Calculated properties

LiLu (Pm3̄m, No. 221) by DFT-r2SCAN => ρ_calc 6.34 g cm⁻³, energy above the lowest-energy combination of other phases 202 meV per atom, cohesive energy per atom 2.75 eV/atom, DOS at the Fermi level 0.81 per eV per atom
YMnAl (Amm2) by DFT-r2SCAN => ρ_calc 4.44 g cm⁻³, energy above the lowest-energy combination of other phases 68 meV per atom, cohesive energy per atom 3.96 eV/atom, DOS at the Fermi level 0.29 per eV per atom
TiFeCo4Ge2 (P4/mmm) by DFT-r2SCAN => volume 11.9 Å3/atom
beta-sodium aluminum dioxide by DFT-r2SCAN => theoretical Eg^dir 4.68 eV
KReCl₆ (C2/c, No. 15) by DFT-r2SCAN => heat of formation -1.21 eV/atom
SbAsS₂F₂ (Pmc2₁, No. 26) by r2SCAN+D4 => volume 20.4 Å3/atom
RaMnO(BO3) (Pnma) by r2SCAN+U+rVV10 => theoretical Eg 2.02 eV
CsNp2Se6 (Immm) by DFT-r2SCAN => heat of formation -1.46 eV/atom
Ba₃CdN (P6₃/mmc, No. 194) by DFT-r2SCAN => maximum local magnetic moment 0.55 μB, magnetisation μ0M 0.00 T, unsigned degree of spin polarisation at EF 0.0 %, magnetic energy difference ΔE = E_other − EFM (lowest-energy other order) -74 meV per magnetic atom
BaMn₃NiP₃ (P4/nmm, No. 129) by DFT-r2SCAN => maximum local magnetic moment 3.64 μB, magnetisation μ0M 0.00 T, unsigned degree of spin polarisation at EF 0.0 %, magnetic energy difference ΔE = E_other − EFM (lowest-energy other order) -378 meV per magnetic atom
potassium monoferrite (KFeO₂) (Cmcm, No. 63) by r2SCAN+U => maximum local magnetic moment 3.64 μB, magnetisation μ0M 0.00 T, magnetic energy difference ΔE = E_other − EFM (lowest-energy other order) -342 meV per magnetic atom [measured: KFeO2 (Pbca): ordered moment 3.91 μB (for Fe)]
Li₂InGaTe₄ (I4̄, No. 82), start: r²SCAN by GW (G₀W₀@r2SCAN) => theoretical Eg 2.84 eV